Computed values

TiSF2 [P4/mmm] by PBEsol → elastic constant C44 34.74 GPa, Poisson's ratio (Hill average) 0.277, longitudinal speed of sound in a polycrystal 7.841 km/s, transverse speed of sound in a polycrystal 4.353 km/s, elastic Debye temperature 557.8 K
hexagonal WC [P-6m2], on the lattice of WN by PET-OMat-S (machine-learned potential) → elastic constant C44 263.0 GPa, Poisson's ratio (Hill average) 0.223, longitudinal speed of sound in a polycrystal 7.013 km/s, transverse speed of sound in a polycrystal 4.188 km/s, elastic Debye temperature 633.0 K; vs experiment: unstrained WC (P-6m2): C44 328 GPa (single crystal, ultrasonic pulse-echo), Poisson's ratio 0.22 (298 K), longitudinal speed of sound 7.04 km/s (ceramic, hot-pressed, 2.8 wt% W2C, about 1% porosity), transverse speed of sound 3980 m/s; unstrained WC (hexagonal, P-6m2): Debye temperature 493 K (calorimetric, computed per mole of metal atoms only, low-temperature specific heat)
tetragonal MoReO6 [P4/mmm] by PET-OMat-S (machine-learned potential) → elastic constant C44 90.71 GPa
Ga3PAsSb [P3m1] by PET-OMat-S (machine-learned potential) → elastic constant C44 32.06 GPa